crystal & space group & system & observed & functional & remark & result \\
\hline
monazite-type NdAsO4 & - & Bi dopant on an As site & - & the study of a defect in HSE06 (with r2SCAN's lattice and size correction) & 4f levels left out & defect's donor level by HSE06, below the conduction-band bottom 5.10 eV; defect's acceptor level by HSE06, above the valence-band top 3.16 eV; defect's deepest level by HSE06, from the nearer band edge 3.14 eV \\
Pd4ZnIn3 & P4/mmm & - & - & DFT (r2SCAN) & - & formation energy -0.56 eV per atom \\
Gd2 O4 Sr1 & Pnma & - & ordered moment = 6.8 μB (for Gd, 1.6 K, powder neutron diffraction) & DFT (r2SCAN) & - & largest atomic moment 6.85 μB; magnetisation 0.00 T; lead of parallel spins over the best other order -3 meV per magnetic atom \\
Cu2NiO3 & Pmmn & (100) surface & - & DFT (r2SCAN) & - & surface energy 1.16 J/m² \\
Cr4 Cu3 O12 Y1 & Im-3 & - & - & r2SCAN+U & - & volume 9.6 Å³ per atom \\
Bi2 Sn1 Zn1 & I-42d & - & - & hybrid DFT (HSE06) & - & calculated band gap 0.00 eV \\
Cu2 Se1 Si1 Te2 & Imm2 & - & - & r2SCAN+rVV10 & - & magnetic moment 0.00 μB per atom \\
As2 O6 Pd1 & P-31m & - & - & hybrid DFT (HSE06) & - & calculated least direct gap 3.57 eV; density 6.17 g/cm³; energy above competing phases -21 meV/atom \\
Bi1 Cd1 & C2/m & - & - & r2SCAN+D4 & with spin-orbit coupling & energy above competing phases 51 meV/atom \\
Ba1 La1 Mg1 O6 Ru1 & I-4 & - & - & hybrid DFT (HSE06) & - & calculated least direct gap 2.60 eV; calculated band gap with spin-orbit coupling 2.46 eV \\
Ba1 O6 Ta2 & P-31m & - & - & DFT (r2SCAN) & - & magnetic moment 0.00 μB per atom \\
C1 Hf2 & P-3m1 & - & - & DFT (LDA) & - & volume 15.6 Å³ per atom \\